Calculated properties

Au6ZnCu (P4/mmm, No. 123) by DFT (r2SCAN) -> density of states within about 0.4 eV of the Fermi level 0.301 states/eV per atom, energy of mixing from Au3Cu and Au3Zn in the Pm-3m structure -2.851 meV/atom
Sc2S (P4/nmm, No. 129), neutral V_Sc (5-fold site), S-rich limit, 24-atom supercell by hybrid DFT (HSE06) (remark: doubtful: it includes the strain energy of another functional's geometry) -> formation energy -0.46 eV
Sc2BiSbSe6 (Cm) by HSE06+D3(BJ) -> calculated band gap 1.37 eV
BaPtZn3 (Cmc21) by DFT-PBEsol -> density of states within about 0.2 eV of the Fermi level 0.559 states/eV per atom
KAgCdS2 (P2/c, No. 13), neutral S_i, 30-atom host supercell by r2SCAN+SOC -> calculated widest gap near the Fermi level 2.340 eV, calculated gap between filled and empty levels 2.340 eV [measured: undoped KAgCdS2 (alloy, P-3m1): band gap 1.92 eV (diffuse reflectance)]
NbTi3O8 (Pmm2), Cl substituting for O (site 2 of 6), 1 in 16 by DFT-PBEsol -> substitution energy 2.75 eV
ordered In0.5Al0.5S(100) surface (C2, No. 5), slab thickness = 15.0 Å by DFT-PBEsol -> calculated band gap 1.27 eV
La2Pt4Al3Si (P-4m2), Au substituting for Pt (site 1 of 3), 1 in 16 by WC -> density of states within about 0.4 eV of the Fermi level 0.599 states/eV per atom
Hf2CoNiSi2 (R3m, No. 160), Sb_Si (next to 3 Co and 1 Ni), 1 of 8 replaced by DFT (r2SCAN) -> substitution energy -0.27 eV
Zr3Au2Zn4(001) surface (C2/m, No. 12), slab thickness = 7.0 Å by HISS (remark: doubtful: it includes the strain energy of another functional's geometry) -> surface energy 1.49 J/m²
MgAgZn2 (I-4m2, No. 119) by DFT-PBEsol -> lowest optical phonon at the zone centre (negative if imaginary) 105.1 cm⁻¹
In2Ga5As6Sb (R3m, No. 160) by r2SCAN+D4 -> calculated gap between filled and empty levels 0.000 eV
Mg3Sc9O2 (P-3m1, No. 164) by DFT (r2SCAN) -> lattice constant a 6.397 Å, lattice constant c 7.842 Å
antifluorite dimagnesium germanide(111) surface, slab thickness = 14.7 Å by r2SCAN+D3(BJ) (remark: doubtful: it includes the strain energy of another functional's geometry) -> surface energy 0.80 J/m²
Mg3Y4Ir (P4/mmm, No. 123) by hybrid DFT (HSE06) -> density of states within about 0.4 eV of the Fermi level 0.619 states/eV per atom
LaO2 (Immm, No. 71) by DFT-PBEsol -> lattice constant a 3.707 Å, lattice constant b 4.384 Å, lattice constant c 11.89 Å